C4H4N8O2 (P21/c), +2.4% uniaxial strain along [001] by r2SCAN+D3(BJ) => volume 9.8 Å3/atom [measured: unstrained C4H4N8O2 (P21/c): volume 10.03 Å³/atom (153 K, diffraction)]
Ti3Te4 (C2/m) by DFT (r2SCAN) => volume 24.3 Å3/atom
W3SSe5 (Cm) by r2SCAN+rVV10 => volume 20.7 Å3/atom
B2 PdAl (Pm-3m) by rMS-RPBEl => volume 14.3 Å3/atom
orthorhombic BaSiO3, at 1.5 GPa by DFT (r2SCAN) => volume 15.7 Å3/atom
Mn5SeTe4 (I-4m2) by DFT (PBEsol) (remark: not the ground state) => volume 28.9 Å3/atom
ScAgCr2O8 (I-4m2), at 4 GPa by DFT (r2SCAN) => volume 12.0 Å3/atom
InAl3PBi3 (Pmm2) by DFT (PBEsol) => volume 29.7 Å3/atom
Mg4Nb2O9 (P6_3/m) by DFT (r2SCAN) => volume 11.0 Å3/atom [measured: Mg4Nb2O9 (P-3c1): volume 10.79 Å³/atom (diffraction)]
Ni2AuSn4 (R-3m), at 4 GPa by DFT (PBEsol) => volume 18.7 Å3/atom
CO2 (P2_1/c) by DFT (r2SCAN) => volume 7.4 Å3/atom [measured: CO2 (Pa-3): volume 14.82 Å³/atom (150 K, diffraction)]
U2NBiS2 (P-4m2) by DFT (PBEsol) => volume 18.9 Å3/atom
Cs2ThBr6 (Fm-3m) by DFT (r2SCAN) => volume 40.2 Å3/atom
Cd5Hg2Se7 (R3m) by SevenNet-l3i5 (machine-learned potential) => volume 30.2 Å3/atom
PtCu6Al7 (P2/m) by DFT (PBEsol) => volume 13.2 Å3/atom
HfTaTeSSe2 (C2/m), -1.6% biaxial strain in the (010) plane by rev-vdW-DF2 => volume 23.5 Å3/atom
Y2O2Te (I4/mmm), +1% biaxial strain in the (110) plane by DFT (r2SCAN) => volume 19.5 Å3/atom
IrRhPt4Al8 (P2/m) by HSE03 => volume 15.1 Å3/atom
HgBr2 (Cmc2_1) by optB88-vdW (remark: doubtful: it relaxed to a cell whose proportions differ from the given one's by over 8%) => volume 28.4 Å3/atom [measured: volume 32.73 Å³/atom (diffraction)]
MoCoGe (P6_3/mmc), at 6 GPa by DFT (PBEsol) => volume 12.7 Å3/atom
SrPO3 (I4/mmm) by DFT (PBEsol) => volume 10.8 Å3/atom
NbOBrI2 (C2/m), at 4 GPa by r2SCAN+D3(BJ) => volume 25.8 Å3/atom
rock salt InN by DFT (r2SCAN) => volume 12.7 Å3/atom [measured: InN (P63mc): volume 15.39 Å³/atom (diffraction)]
C20H10N4O2 (P-1), at 4 GPa by r2SCAN+D3(BJ) => volume 8.5 Å3/atom [measured: C20H10N4O2 (P-1) at ambient pressure: volume 10.30 Å³/atom (296 K, diffraction)]
C6H2F4O2 (P2_1/c), +2% biaxial strain in the (010) plane by HSE06+D3(BJ) => volume 11.2 Å3/atom
C8H6Se2 (P2_1/c) by PBEsol+D3(BJ) => volume 11.2 Å3/atom
Mo6W5Ru (Immm) by DFT (r2SCAN) => volume 15.7 Å3/atom
W4AlGeC2 (P-6m2) by mBEEF => volume 13.0 Å3/atom
Rh7Ag (Fm-3m) by DFT (r2SCAN) => volume 14.1 Å3/atom
InAl3SbAs3 (P1) by LC-ωPBE => volume 24.7 Å3/atom
SnGe3C6 (R3m) by DFT (PBEsol) => volume 11.6 Å3/atom
Ag2CdGeSe3Te (Cm) by DFT (r2SCAN) => volume 27.8 Å3/atom